Computed values

MACE-MPA-0 (machine-learned potential) gives Mo2HfTiO8 (Immm) (remark: without LO-TO splitting) a highest optical phonon frequency at Γ of 705 1/cm.

EAM (force field) predicts that Fe3Co5 (Pmm2) (remark: without LO-TO splitting) has a highest optical phonon frequency at Γ of 306 1/cm.

PET-OMAD-S (machine-learned potential) gives TaNb2WO8 (Cmm2) (remark: without LO-TO splitting) a highest optical phonon frequency at Γ of 801 1/cm.

PBE gives cryolite-type Na3ScCl6 ((001) biaxial strain, ε = -2.4%) (remark: without LO-TO splitting) a highest optical phonon frequency at Γ of 317 1/cm.

PBEsol+SOC gives Cd2SSe (P4/mmm) (+0.8% uniaxial strain parallel to [001]) (remark: without LO-TO splitting) a highest optical phonon frequency at Γ of 193 1/cm.

MACE-MPA-0 (machine-learned potential) gives Ba6TiSiO10 (I-42m) (remark: without LO-TO splitting) a highest optical phonon frequency at Γ of 836 1/cm.

MACE-MPA-0 (machine-learned potential) predicts that Ce2CoZrO6 (Fm-3m) (remark: without LO-TO splitting) has a highest optical phonon frequency at Γ of 748 1/cm.

When GeO2 (rutile-type, P42/mnm) is measured, the highest zone-centre phonon is 873 cm⁻¹ (300 K, micro-Raman spectroscopy). PET-MAD-S 1.6+D3(BJ) (machine-learned potential) gives β-quartz germanium dioxide (remark: without LO-TO splitting) a highest optical phonon frequency at Γ of 1042 1/cm.

PBE gives YScAlN3 (Imm2) (remark: without LO-TO splitting) a highest optical phonon frequency at Γ of 590 1/cm.

PBEsol gives silver(II) oxide (P42/mmc) ((001) biaxial strain, ε = -1.6%) (remark: without LO-TO splitting) a highest optical phonon frequency at Γ of 483 1/cm.

LDA gives NaCl-type hafnium carbide ([001], [110] shear strain component = +3.38%) (remark: without LO-TO splitting) a highest optical phonon frequency at Γ of 471 1/cm.

rigid-ion Morse (force field) gives TiSiO4 (P2) (-1.5% uniaxial strain along [001]) (remark: without LO-TO splitting) a highest optical phonon frequency at Γ of 1027 1/cm.

r2SCAN+D3(BJ)-ATM gives ZnCdC2O6 (R-3) (remark: without LO-TO splitting) a highest optical phonon frequency at Γ of 1413 1/cm.

PET-OMat-S (machine-learned potential) predicts that InAlN2 (R3m) (with the lattice vectors of InGaN2) (remark: without LO-TO splitting) has a highest optical phonon frequency at Γ of 663 1/cm.

PBEsol predicts that PbSnS2 (Pmm2) (remark: without LO-TO splitting) has a highest optical phonon frequency at Γ of 141 1/cm.

PET-OMat-S+D3(BJ) (machine-learned potential) gives cesium hexachlorotitanate (Fm-3m) (remark: without LO-TO splitting) a highest optical phonon frequency at Γ of 315 1/cm.

PBEsol gives GeSi5N8 (R-3m) (-3% (0001) biaxial strain, out-of-plane dimension fixed) (remark: without LO-TO splitting) a highest optical phonon frequency at Γ of 1016 1/cm.

PET-OMat-S (machine-learned potential) predicts that PdNi (P-3m1) (remark: without LO-TO splitting) has a highest optical phonon frequency at Γ of 266 1/cm.

PET-OMat-S (machine-learned potential) predicts that PbCdSSe (R3m) (at 4 GPa) (remark: without LO-TO splitting) has a highest optical phonon frequency at Γ of 222 1/cm.

PBE predicts that a sheet of C (+2% uniaxial strain in its plane, at right angles to a shortest lattice vector) (remark: without LO-TO splitting) has a highest optical phonon frequency at Γ of 1524 1/cm.

PBE gives GaAl2B2N5 (R3m) (-2.4% uniaxial strain parallel to [0001]) (remark: without LO-TO splitting) a highest optical phonon frequency at Γ of 1172 1/cm.

MACE-MPA-0+D3(BJ) (machine-learned potential) predicts that Hf3ZrS6Se2 (Cm) (remark: without LO-TO splitting) has a highest optical phonon frequency at Γ of 324 1/cm.

Experimentally, LiCl (Fm-3m) has a highest zone-centre phonon of 201 cm⁻¹ (film, far-infrared transmission). PBEsol predicts that rocksalt lithium chloride (Fm-3m) ((110) biaxial strain, ε = +2%) (remark: without LO-TO splitting) has a highest optical phonon frequency at Γ of 201 1/cm.

PET-MAD-S 1.6 (machine-learned potential) gives In2GaAlN4 (P21) ([100], [010] shear strain component = +3%) (remark: without LO-TO splitting) a highest optical phonon frequency at Γ of 716 1/cm.